chalcopyrite copper aluminium diselenide was studied in MACE-MPA-0 (machine-learned potential), where its volume equals 22.3 Å³/atom. In experiments on it, the volume is 21.54 Å³/atom (diffraction).

Within DFT (r2SCAN), Mn substituting for Ta in TaSiAs (P4/nmm) (1 in 8) is found to have a substitution energy of 1.66 eV.

Within DFT (PBE), the (100) surface of PbMgO2 (P4/nmm) (t_film = 8.0 Å) is found to have an electron affinity of 3.97 eV.

Within DFT (LDA), the (001) surface of C54 titanium digermanide (t_film = 8.7 Å) is found to have a density of states within about 0.2 eV of the Fermi level of 0.927 states/eV per atom.

Within GFN1-xTB (tight binding), a neutral V_Si center (site 1 of 3) in GeSi3C3Sn (P3m1) (32 atoms per supercell) is found to have a density of states within about 0.4 eV of the Fermi level of 0.234 states/eV per atom.

Within AM05, TaGe2 (P6222) is found to have a density of states within about 0.4 eV of the Fermi level of 0.328 states/eV per atom.

Within PBE+D3(BJ), S (P3121) (remark: doubtful) is found to have a lattice constant a of 4.270 Å.

Within DFT (LDA), the (010) surface of AlB2N3 (Cm) (t_film = 4.0 Å) is found to have an ionization energy of 5.48 eV.

BiSb3 (R3m) was studied in PET-OMAD-S (machine-learned potential), where its formation energy equals 0.00 eV/atom.

The (11-20) surface of 2H-indium(III) arsenide (t_film = 6.5 Å) was studied in DFT (LDA) (remark: doubtful: it includes the strain energy of another functional's geometry), where its surface energy equals 0.62 J/m2. In experiments on InAs (F-43m), the surface energy is 0.43 J/m² (single crystal, (110) face, indentation).

Within DFT (r2SCAN), the (10-10) surface of GaAl5N6 (P31m) (t_film = 14.1 Å) is found to have a surface energy of 2.50 J/m2.

Within BLYP, MgZnGe2O6 (Pmc21) is found to have a calculated widest gap near the Fermi level of 2.269 eV and a calculated gap between filled and empty levels of 2.269 eV.

Within PET-MAD-S 1.6 (machine-learned potential), the (001) surface of rock-salt scandium phosphide (t_film = 10.5 Å) is found to have a surface energy of 0.86 J/m2.

Within PBEsol+U, a N_O center (next to 1 Hf and 1 Ti) in HfGeTi2O8 (P3) (4.17% N substitution) is found to have a net spin moment of the cell of 1.003 μB and a largest spin moment on one atom of 0.526 μB.

Within DFT (PBEsol), the (010) surface of NiFe5 (Cmmm) (t_film = 7.8 Å) is found to have a work function of 4.97 eV.

Within DFT (LDA), Sb substituting for Se (next to 1 Pt and 2 Sn) in SnPtSe4 (P2/m) (1 in 16) is found to have a density of states within about 0.4 eV of the Fermi level of 0.263 states/eV per atom.

The (100) surface of PtPdGeSi (Pmn21) (7.2 Å film) was studied in DFT (r2SCAN), where its work function equals 4.74 eV.

Within PBE+D3(BJ), PtSn2S2Se4 (Cm) is found to have a formation energy of -0.42 eV/atom.

A thin (100)-oriented layer of ZnPtZr4 (~11 Å thick ({001} of the parent tetragonal lattice), outermost Zr replaced by Ta) was studied in WC, where its calculated band gap equals 0.00 eV.

Al3In2As2P3 (Cm) was studied in MACE-MPA-0 (machine-learned potential), where its shear modulus (Hill average) equals 34.35 GPa, its Young's modulus (Hill average) equals 89.79 GPa, its highest zone-centre vibration of the computed cell equals 422.1 cm⁻¹, its energy of mixing from In2Al3P5 and In2Al3As5 in the Imm2 structure equals -1.910 meV/atom, its Poisson's ratio (Hill average) equals 0.307 and its Vickers hardness (empirical estimate) equals 5.187 GPa.

A sheet of Pb3SnO4 (Pm) (1 layer) was studied in SevenNet-l3i5+D3(BJ) (machine-learned potential), where its cleavage energy equals 0.43 J/m2.

Within PBE0, the (10-10) surface of CdMg2O3 (P-3m1) (t_film = 10.8 Å) is found to have a calculated band gap of 1.45 eV.

Within DFT (r2SCAN), a neutral Zn-on-Cd antisite (site 1 of 2) in Mg2Cd2ZnTe5 (Cm) (30-atom cell, from the pure elements) is found to have a formation energy of 0.07 eV.

The (100) surface of chalcostibite copper antimony disulfide (t_film = 15.0 Å) was studied in PET-OMat-S (machine-learned potential), where its surface energy equals 0.37 J/m2.

The (010) surface of β-tungsten diphosphide (t_film = 22.3 Å) was studied in SevenNet-l3i5 (machine-learned potential), where its surface energy equals 0.79 J/m2.

Within DFT (r2SCAN), a neutral Ir vacancy (site 3 of 4) in Ir7Pt (Cmmm) (32-atom cell) is found to have a mean outward shift of the defect site's first shell of neighbours of -0.026 Å and a largest shift of a host atom of 0.055 Å.

Within TPSS, a neutral Se vacancy in WMoS2Se2 (P-6m2) (24-atom cell) is found to have a calculated widest gap near the Fermi level of 0.369 eV and a calculated gap between filled and empty levels of 0.369 eV. Experimentally, WMoS2Se2 (alloy, P63/mmc) has an optical gap of 1.74 eV (nanostructure, UV-Vis absorbance).

The (001) surface of rock-salt indium(III) nitride (t_film = 4.7 Å) was studied in r2SCAN+D4, where its density of states within about 0.2 eV of the Fermi level equals 0.118 states/eV per atom.

A neutral v_O center (2-fold site) in orthorhombic vanadium(V) oxide (Pmmn) (28 atoms per supercell) was studied in DFT (PBEsol), where its mean outward shift of the defect site's first shell of neighbours equals -0.084 Å and its largest shift of a host atom equals 2.385 Å.

Within HSE06@PBE, the (110) surface of tin(IV) selenide (SnSe2) (I-42d) (t_film = 8.9 Å) is found to have an ionization energy of 6.80 eV.

Within DFT (PBEsol), the (110) surface of ZnCuPt2 (Fm-3m) (t_film = 4.2 Å) is found to have a work function of 5.21 eV.

Within PET-OMat-S (machine-learned potential), alpha-Bi2Pd (C2/m) is found to have a volume of 26.2 Å³/atom. As measured, it has a volume of 24.95 Å³/atom (diffraction).